Sr$_{2}$PdO$_{4}$ (Pbam, No. 55), point defect N$_{\mathrm{O}}$ (next to 1 Pd), substitution level 1/16 | DD-r2SCANH | computed maximum gap around the Fermi energy 1.790 eV | computed highest occupied to lowest unoccupied eigenvalue gap 1.790 eV | total magnetic moment per cell 1 Bohr magnetons | highest spin moment of any atom 0.731 Bohr magnetons
ordered Sc$_{0.2}$Al$_{0.8}$N (Cm, No. 8), point defect O$_{\mathrm{N}}$ (site 4 of 5), substitution level 1/15 | DD-r2SCANH | computed maximum gap around the Fermi energy 4.315 eV | computed highest occupied to lowest unoccupied eigenvalue gap 0.000 eV [observed: Sc0.2Al0.8N (alloy, P63mc): band gap 5.0 eV (film, absorption edge from spectroscopic ellipsometry)]
La$_{3}$CdAlS$_{7}$ (P6$_{3}$, No. 173), point defect Va$_{\mathrm{S}}^{0}$ (site 3 of 3), cell size N$_{atoms}$ = 24 | DFT (r2SCAN) | computed maximum gap around the Fermi energy 1.374 eV | computed highest occupied to lowest unoccupied eigenvalue gap 1.374 eV
MgZn$_{2}$Se$_{3}$ (I$\bar{4}$m2, No. 119), point defect Va$_{\mathrm{Se}}^{0}$ (next to 4 Zn), cell size N$_{atoms}$ = 30 | DD-RSH-CAM | computed maximum gap around the Fermi energy 3.028 eV | computed highest occupied to lowest unoccupied eigenvalue gap 3.028 eV
PdSeO$_{3}$, sheet | HSE03 | computed maximum gap around the Fermi energy 1.987 eV | computed highest occupied to lowest unoccupied eigenvalue gap 1.987 eV
Cd$_{7}$Se$_{3}$Te$_{4}$ (P1, No. 1), point defect Br$_{\mathrm{Te}}$ (site 2 of 4), substitution level 1/8 | DFT-PBEsol | computed maximum gap around the Fermi energy 0.370 eV | computed highest occupied to lowest unoccupied eigenvalue gap 0.000 eV
NiTe2V2O10 (P-1), neutral O vacancy (next to 1 Te and 2 V), 30-atom cell | r2SCANh | computed maximum gap around the Fermi energy 1.819 eV | computed highest occupied to lowest unoccupied eigenvalue gap 1.819 eV | total magnetic moment per cell 4 Bohr magnetons | highest spin moment of any atom 1.687 Bohr magnetons
SrSnO$_{3}$ (Cmcm, No. 63) | hybrid DFT (HSE06) | computed maximum gap around the Fermi energy 4.131 eV | computed highest occupied to lowest unoccupied eigenvalue gap 4.131 eV [observed: SrSnO3 (Pnma): optical gap 3.88 eV (298 K, direct allowed transition, undoped, UV-visible absorption)]
InNbO$_{4}$ (P2/c, No. 13), point defect Al$_{\mathrm{In}}$, 25% Al doping | hybrid DFT (HSE06) | computed maximum gap around the Fermi energy 4.896 eV | computed highest occupied to lowest unoccupied eigenvalue gap 4.896 eV
TeSO$_{4}$ (Cc, No. 9), point defect F$_{\mathrm{O}}$ (site 2 of 4), substitution level 1/16 | DFT (r2SCAN) | computed maximum gap around the Fermi energy 1.281 eV | computed highest occupied to lowest unoccupied eigenvalue gap 1.281 eV
MoBiF$_{6}$ (R$\bar{3}$, No. 148), point defect Sb$_{\mathrm{Bi}}$, substitution level 1/4 | DD-RSH-CAM | computed maximum gap around the Fermi energy 5.773 eV | computed highest occupied to lowest unoccupied eigenvalue gap 5.773 eV | total magnetic moment per cell 12 Bohr magnetons | highest spin moment of any atom 2.683 Bohr magnetons
Pb$_{3}$Cd$_{3}$S$_{4}$Se$_{2}$ (Cm, No. 8), point defect Va$_{\mathrm{Cd}}^{0}$ (next to 4 S), cell size N$_{atoms}$ = 36 | DFT (LDA) | computed maximum gap around the Fermi energy 0.736 eV | computed highest occupied to lowest unoccupied eigenvalue gap 0.364 eV
Ga$_{2}$Al$_{4}$AsSb$_{5}$ (C2, No. 5), point defect Sb$_{\mathrm{Al}}^{0}$ (next to 4 Sb), cell size N$_{atoms}$ = 36 | DD-RSH-CAM (remark: doubtful: the moment doesn't fit the electron count, so bands are partly filled on this k-mesh) | computed maximum gap around the Fermi energy 0.229 eV | computed highest occupied to lowest unoccupied eigenvalue gap 0.000 eV | total magnetic moment per cell 1 Bohr magnetons | highest spin moment of any atom 0.062 Bohr magnetons
Ge$_{5}$Si (R32, No. 155), point defect P$_{\mathrm{Si}}$, substitution level 1/8 | hybrid DFT (HSE06) | computed maximum gap around the Fermi energy 0.452 eV | computed highest occupied to lowest unoccupied eigenvalue gap 0.000 eV
LaAuSTe (Pbcm, No. 57) | hybrid DFT (HSE06) | computed maximum gap around the Fermi energy 1.174 eV | computed highest occupied to lowest unoccupied eigenvalue gap 1.174 eV
ordered Sn$_{6}$Ge$_{0.5}$Si$_{0.5}$O$_{8}$ (P3m1, No. 156), point defect Va$_{\mathrm{Sn}}^{0}$ (site 1 of 4), cell size N$_{atoms}$ = 30 | hybrid DFT (HSE06) | computed maximum gap around the Fermi energy 1.831 eV | computed highest occupied to lowest unoccupied eigenvalue gap 0.000 eV